formula & symmetry & case & functional & result & experiment \\
\hline
Be & No. 194 & +1.5% biaxial strain in the (10-10) plane & MACE-MPA-0 (machine-learned potential) & atomic volume 8 Å3/atom & unstrained Be (P63/mmc): volume 8.11 Å³/atom (diffraction) \\
MgAl2O4 spinel & Fd-3m & - & PBE+D3(BJ) & calculated band gap Eg 5.3 eV & - \\
SnInAu & No. 129 & - & SevenNet-0 (machine-learned potential) & elastic stiffness c44 3.62 GPa; polycrystalline Poisson's ratio ν (Hill average) 0.443; longitudinal acoustic velocity (polycrystalline average) 2.451 km/s; transverse elastic wave velocity in the polycrystal 0.782 km/s; elastic-constant Debye temperature TD 89.91 K & - \\
zinc-blende ZnSe & - & +0.75% biaxial strain in the (001) plane & DFT (PBEsol) & longitudinal acoustic velocity (polycrystalline average) 4.378 km/s; transverse elastic wave velocity in the polycrystal 2.317 km/s; elastic-constant Debye temperature TD 273.4 K & unstrained ZnSe (F-43m): longitudinal speed of sound 4.27 km/s (298 K), transverse speed of sound 2.46 km/s, Debye temperature 278.5 K (from elastic constants, ultrasonic elastic constants at low temperature) \\
full-Heusler GaNi2Nb & - & - & DFT (PBEsol) & D(E) averaged from about 0.2 eV below to about 0.2 eV above EF 0.604 states/eV per atom; mean carrier speed at the Fermi energy 3.286 10⁵ m/s; GH 43.93 GPa; E_Hill 123.0 GPa; elastic stiffness c11 224.4 GPa; elastic stiffness c12 195.4 GPa & - \\
zinc-blende ZnO & - & +2.4% uniaxial strain along [110] & PBEsol on HSE06 bands + spin-orbit coupling & orientation-averaged electron mobility at 300 K 315.0 cm² V⁻¹ s⁻¹; electron mobility along the stress direction at 300 K 327.3 cm² V⁻¹ s⁻¹; μn (⊥ stress, avg., 300 K) 308.9 cm² V⁻¹ s⁻¹ & unstrained ZnO (adamantine, P63mc): electron mobility 200 cm²/(V s) (300 K, Hall mobility) \\
B2 RuSc & - & -1% biaxial strain in the (001) plane & DFT (r2SCAN) & calculated band gap Eg 0.0 eV & - \\
cubic Li3Bi & Fm-3m & - & DFT (PBEsol) & direction-averaged hole mass mh (harmonic mean) 0.215 m_e & - \\
AuLuGe & No. 186 & +1.5% biaxial strain in the (0001) plane & DFT (PBEsol) & calculated band gap Eg 0.0 eV & - \\
PbBr2 & No. 225 & - & DFT (PBEsol) & calculated band gap Eg 2.6 eV & PbBr2 (Pnma): band gap 4.1 eV (8 K, two-photon excitation spectroscopy) \\
3R-CaSi2 & - & - & DFT (r2SCAN) & D(E) averaged from about 0.2 eV below to about 0.2 eV above EF 0.189 states/eV per atom; mean carrier speed at the Fermi energy 4.025 10⁵ m/s; polarization-averaged intraband plasma energy 2.074 eV; ωp (basal plane) 1.827 eV; intraband plasma energy for polarisation parallel to the c axis 2.495 eV; mean ρ0 × λ over crystal directions 49.34 10⁻¹⁶ Ω m² & - \\
hcp Y & - & +0.5% biaxial strain in the (0001) plane & DFT (PBE) & calculated band gap Eg 0.0 eV & unstrained Y (α, P63/mmc): band gap 0 eV (a metal, no gap) \\